{"formula": "Th3P4-type La3S4", "xc": "rev-vdW-DF2", "C33 [GPa]": 130, "C44 [GPa]": 33.9, "C66 [GPa]": 33.9}
{"formula": "rock-salt ytterbium monosulfide", "xc": "rVV10", "effective isotropic shear modulus μ [GPa]": 50.4, "E_iso [GPa]": 120, "Poisson coefficient ν in the isotropic approximation": 0.194, "C11 [GPa]": 169, "C12 [GPa]": 13.9, "C13 [GPa]": 13.9}
{"formula": "Ni3B", "sg": "Pnma", "xc": "BEEF-vdW", "ΔE_f [eV/atom]": -0.23, "experimental value": "formation enthalpy -88.9 kJ/mol (orthorhombic, 298 K)"}
{"formula": "chiolite (Na5Al3F14)", "xc": "rVV10", "atomic volume [Å^3/atom]": 11.7, "experimental value": "volume 11.63 Å³/atom (diffraction)"}
{"formula": "triclinic NaCaB5O6(OH)6·5H2O", "sg": "P-1", "xc": "vdW-DF-cx", "lattice parameter along the a axis [Å]": 6.591, "b-axis length [Å]": 8.710, "length of lattice vector c [Å]": 12.776, "unit cell angle ∠(b, c) [degrees]": 105.13, "angle between the a and c axes [degrees]": 90.47, "lattice angle γ [degrees]": 108.25}
{"formula": "monoclinic CaFeSi2O6", "sg": "C2/c", "xc": "r2SCAN0", "lattice parameter along the a axis [Å]": 9.794, "b-axis length [Å]": 8.990, "length of lattice vector c [Å]": 5.228, "angle between the a and c axes [degrees]": 104.71, "experimental value": "a = 9.845, b = 9.029, c = 5.245 Å (single crystal, 298 K, single-crystal X-ray diffraction, on the paper's own axes)"}
{"formula": "triclinic NaYbP2S6", "sg": "P-1", "xc": "hybrid DFT (HSE06)", "spin moment per Yb atom [μB]": 0.98}
{"formula": "BGO (bismuth germanate)", "xc": "DFT (PBE)", "ΔE_f [eV/atom]": -1.46}